Formula, Space group, System, experiment, Theory, Result
manganese iron germanide (Mn₃FeGe₂), #38, -, -, r²SCAN, magnetic moment per atom 0.00 Bohr magnetons per atom
Cu-Ag compound CuAg₅, #123, -, -, r²SCAN, shear modulus of elasticity 29 GPa; elastic modulus 81 GPa
palladium selenide (PdSe), #84, -, -, r2SCAN+rVV10, magnetic moment per atom 0.00 Bohr magnetons per atom
(010)-oriented Li₄Ca₃Si₂N₆ surface, #12, -, -, r²SCAN, valence band maximum below the vacuum level 2.94 eV
Hf₃SiO₈, #215, -, -, evGW0 from r2SCAN, minimum direct band gap (evGW0) 6.88 eV
thulium chromium fluoride (TmCrF₆), #225, -, -, r2SCAN+U, shear modulus of elasticity 45 GPa; elastic modulus 118 GPa
Sr-Ac compound Sr₄Ac, #166, -, -, r²SCAN, magnetic moment per atom 0.00 Bohr magnetons per atom
cesium molybdenum iodide (Cs₂MoI₆), #225, (111) surface, -, r2SCAN+rVV10, vacuum work function 5.53 eV
tungsten nickel boride (W₃NiB₃), #63, "(130) surface, spin polarization neglected", -, r²SCAN, surface energy σ 3.04 J/m^2
KPO₃, #62, -, KPO3 (phase not stated): density 2.393 g/cm³, r²SCAN, crystal density 2.43 g cm⁻³; decomposition energy (negative if stable) 13 meV atom⁻¹; atomisation energy per atom 4.99 eV atom⁻¹
Bi4InTe7, P-3m1, -, -, r2SCAN+rVV10, ΔHf -0.28 eV atom⁻¹
B2 MnZn, #221, -, "Mn0.50Zn0.50 (alloy, β1, CsCl type, Pm-3m): ordered moment 3.4 μB (for Mn, canted, total Mn moment, neutron diffraction)", r²SCAN, site magnetic moment (max.) 3.82 μ_B; spontaneous magnetization 0.00 T; spin polarization ratio at the Fermi energy (absolute value) 0.00 %; min(E_non-FM) − EFM -27 meV per magnetic atom
Nb-Tc compound Nb₃Tc₂, #139, -, -, r2SCAN+rVV10, calculated bandgap energy 0.00 eV
fluorite-type MnF₂, -, -, "MnF2 (rutile, P42/mnm): ordered moment 5 μB (for Mn)", r2SCAN+U, site magnetic moment (max.) 4.40 μ_B; spontaneous magnetization 0.00 T; min(E_non-FM) − EFM -7 meV per magnetic atom
boron subarsenide (B₆As), -, -, -, diffusion Monte Carlo on cohesion (with LDA's fixed nodes), diffusion Monte Carlo cohesive energy 5.82 eV atom⁻¹
diamond-cubic Ge, Fd-3m, -, "density 5.32 g/cm³ (fcc, 293 K), cohesive energy 3.85 eV per atom (experimental)", r2SCAN+rVV10, crystal density 5.34 g cm⁻³; decomposition energy (negative if stable) -1 meV atom⁻¹; atomisation energy per atom 4.06 eV atom⁻¹
Fe6Zn, R-3m, (0001) surface, -, r²SCAN, surface energy σ 2.23 J/m^2
MnGa, R-3m, -, -, r²SCAN, bulk modulus B 82 GPa
Mn-Co compound Mn₅Co₃, #65, -, -, "PBEsol+DMFT at 600 K with a fixed double counting, paramagnetic", DMFT bandgap Eg in the PM phase 0.0 eV; maximum DMFT instantaneous local moment √⟨m_z²⟩ 3.47 μ_B; local magnetic moment at long times in dynamical mean-field theory 3.23 μ_B
Sr3CuRhO6, C2/c, (11-1) surface, -, r²SCAN, valence band maximum below the vacuum level 2.65 eV
hafnium niobium carbide (HfNbC₂), #166, -, -, derived from the RPA on the volume (on r2SCAN's orbitals), density calculated in the random-phase approximation 10.49 g cm⁻³
perovskite MnVO3, Pnma, -, -, r2SCAN+DMFT at 600 K, "spectral weight on magnetic ions normalised to the total at the poorer edge of the DMFT energy gap, assigned 0 if there is no gap or a broad band sets it 0.00 %"
MgVO3, P-1, temperature: 1200, -, "PET-OMat corrected by r2SCAN, by classical dynamics", linear thermal expansivity α averaged over 300–1200 K in molecular dynamics with a DFT-corrected ML force field 10.4 ppm/K
strontium calcium hydride (SrCaH₄), #11, -, -, HSE06, calculated bandgap energy 4.07 eV
SrV4O8, P21/c, -, -, r2SCAN+U, shear modulus of elasticity 41 GPa; elastic modulus 113 GPa
Mn-Co compound MnCo, #123, "double counting: fixed, bands: pbesol, kelvin: 600", -, "PBEsol+DMFT at 600 K with a fixed double counting, paramagnetic", DMFT bandgap Eg in the PM phase 0.0 eV; DFT+DMFT mass enhancement factor 2.39; electronic specific heat coefficient γ per formula unit from dynamical mean-field theory 22.0 mJ/(mol K²); largest long-lived local moment of the paramagnet along a single axis from dynamical mean-field theory 1.24 μ_B; maximum DMFT instantaneous local moment √⟨m_z²⟩ 2.37 μ_B
Ni-Ga compound Ni₂Ga, #194, -, -, r²SCAN, volume per atom 11.4 Å³ per atom
Ti-Co-Bi compound TiCoBi, #216, -, -, r²SCAN, calculated minimum direct energy gap 1.75 eV; calculated fundamental gap including spin–orbit effects 0.98 eV
gallium aluminum nitride (Ga₃AlN₄), #6, -, "Ga3AlN4 (alloy, P63mc): band gap 3.95 eV (film, 106 nm, 300 K, spectroscopic ellipsometry)", G₀W₀@HSE06, minimum direct G0W0 band gap (HSE06 starting point) 4.43 eV; G0W0 offset of the lowest direct gap above the band gap (HSE06 starting point) 0.00 eV
Sr₃CaSi₄O₁₂, #5, -, -, r²SCAN, crystal density 3.73 g cm⁻³; decomposition energy (negative if stable) 94 meV atom⁻¹; atomisation energy per atom 6.19 eV atom⁻¹
CdIn₄Sb₄Se, #160, -, -, r2SCAN+rVV10, volume per atom 33.5 Å³ per atom
strontium oxide (SrO₂), #71, -, "SrO2 (I4/mmm): formation enthalpy -153.6 kcal/mol, or -2.22 eV/atom (298 K)", r²SCAN, ΔHf -2.08 eV atom⁻¹